Simulation summary

When Mo9TiHf2 (Immm, #71) is calculated with PBEsol, the volume per atom is 16 Å^3/atom.

We ran HISS on AlB4NP4 (R3m, #160) (pressurized to 10 GPa) and found that its volume per atom is 11 Å^3/atom.

We ran SOGGA on Ga4CuNi5 (P4/mmm, #123) (-1.6% isotropic strain within the (001) plane) and found that its volume per atom is 11 Å^3/atom.

When Al3Ba7O2 (Cmmm, #65) is calculated with PBEsol, the volume per atom is 31 Å^3/atom.

When PdCo2Si2 (P4/mbm, #127) (+2.4% isotropic strain within the (100) plane) is calculated with MACE-MPA-0 (machine-learned potential), the volume per atom is 12 Å^3/atom.

When W (Im-3m, #229) (-0.75% uniaxial deformation along [111]) is calculated with GFN1-xTB (tight binding), the volume per atom is 17 Å^3/atom. Experimentally, unstrained W (Im-3m) has a volume of 15.85 Å³/atom (diffraction).

When Cu4Si (I4/m, #87) (+1% uniaxial deformation along [110]) is calculated with HSE06, the volume per atom is 12 Å^3/atom.

We ran PBEsol on Cu2CdGeSe4 (Fmm2) and found that its volume per atom is 23 Å^3/atom.

We ran PBEsol on Cd5MnZrHf5 (Imm2, #44) and found that its volume per atom is 20 Å^3/atom.

When EuGe2-type BaSi2 (+1.5% isotropic strain within the (11-20) plane) is calculated with r2SCAN, the volume per atom is 26 Å^3/atom. Measurements on unstrained BaSi2 (P-3m1) find a volume of 25.20 Å³/atom (diffraction).

We ran BEEF-vdW on InCu3O6 (Cmmm, #65) (remark: doubtful) and found that its volume per atom is 11 Å^3/atom.

We ran PBEsol on RhAuCs2F6 (Fm-3m, #225) and found that its volume per atom is 17 Å^3/atom.

When ZrTeHI (R3m) is calculated with PET-OMat-S+D3(BJ) (machine-learned potential), the volume per atom is 22 Å^3/atom.

When Y5O7 (C2/m, #12) (+3% uniaxial deformation along [010]) is calculated with PBEsol, the volume per atom is 14 Å^3/atom.

When GaSb3S3Te3 (Pm) (-1.5% uniaxial strain along [010]) is calculated with r2SCAN+D3(BJ), the volume per atom is 27 Å^3/atom.

When VAg3NaTe4 (P-43m, #215) is calculated with SevenNet-l3i5 (machine-learned potential), the volume per atom is 33 Å^3/atom.